First-principles data

When neutral V_Zn (site 1 of 3) in ordered Mg₀.₅Zn₀.₅Se in P3m1 (36-atom cell, μi = μi(pure element)) is calculated with vdW-DF (remark: doubtful: it includes the strain energy of another functional's geometry), the energy of formation is 3.67 eV.
We ran DFT-PBE on a (100) slab of WHfO₄ in Pmmm (7.6 Å slab) and found that its density of states within about 0.2 eV of the Fermi energy is 0.286 states/eV per atom.
We ran DFT-PBE on the (110) surface of B2 MgAg in Pm-3m (7.0 Å film) and found that its density of states within about 0.2 eV of the Fermi energy is 0.455 states/eV per atom.
When ordered SrSe₀.₅S₀.₅ in P4/mmm is calculated with DFT-PBEsol (remark: doubtful: it includes the strain energy of another functional's geometry), the mixing energy relative to SrSe and SrS in the Fm3̄m structure is 14.27 meV atom⁻¹.
When VNbO₄ in Imm2 is calculated with DFT-PBEsol, the E_form is -2.50 eV atom⁻¹.
When Si substituting for B in cristobalite-type BPO4 in I-4 (1 in 5) is calculated with DFT-PBE, the net magnetic moment of the simulation cell (spin only) is 0.991 μ_B and the highest spin magnetic moment among all atomic sites is 0.264 μ_B.
When a (010) slab of InGaAlN₃ in Cm (14.7 Å slab) is calculated with HSE06@PBE, the calculated VBM–CBM gap is 2.37 eV.
In experiments on MoS2 (2H monolayer, P63/mmc), the ionisation energy is 6.02 eV (monolayer, UPS). We ran revPBE on a sheet of 3R-MoS2 in R3m (4 layers) (remark: doubtful) and found that its VBM depth below vacuum is 5.29 eV.
We ran MACE-MPA-0 (machine-learned potential) on MnCdV₂O₇ in C2 and found that its volume per atom is 14.2 A^3/atom.
When phenacite-type germanium nitride is calculated with DFT-PBE, the calculated VBM–CBM gap is 2.18 eV.
When neutral V_In in ScZnInO₄ in R3m (28-atom cell, μi = μi(pure element)) is calculated with DFT-PBEsol, the energy of formation is 8.77 eV.
We ran DFT-PBE on neutral V_O (next to 1 W) in tungsten trioxide (WO₃) in Cmcm (in the tungsten-rich limit, using a cell of 32 atoms) (remark: doubtful) and found that its energy of formation is 1.20 eV.